DFT results

ThNiGe3 (space group P2/m)
functional: r2SCAN
volume: 19 Å³/atom

HfZr2C3 (space group P-3m1)
functional: r2SCAN
volume: 13 Å³/atom

MnAl5 (space group P-62m)
functional: r2SCAN
volume: 15 Å³/atom

GeSeS (space group I212121)
functional: r2SCAN
volume: 26 Å³/atom

LiFe8O12 (space group P1)
functional: r2SCAN+U
volume: 11 Å³/atom

TaMnP (space group Pnma)
functional: r2SCAN
volume: 13 Å³/atom

TiPo (space group P63/mmc)
functional: r2SCAN
volume: 26 Å³/atom
experimental value: volume 22.66 Å³/atom (diffraction)

B2 RuGa (space group Pm-3m)
functional: r2SCAN
volume: 13 Å³/atom
experimental value: volume 13.64 Å³/atom (diffraction)

lithium antimonate (space group R-3)
functional: r2SCAN
volume: 11 Å³/atom
experimental value: LiSbO3 (Pnna): volume 10.78 Å³/atom (diffraction)

Sr2CdAs2 (space group Cmc21)
functional: HSE06+D3
volume: 27 Å³/atom
experimental value: volume 28.52 Å³/atom (150 K, diffraction)

Mg2RuH6 (space group Fm-3m)
functional: r2SCAN
volume: 8 Å³/atom

Ta4AlC3 MAX phase
functional: PBEsol
volume: 13 Å³/atom
experimental value: volume 12.64 Å³/atom (293 K, diffraction)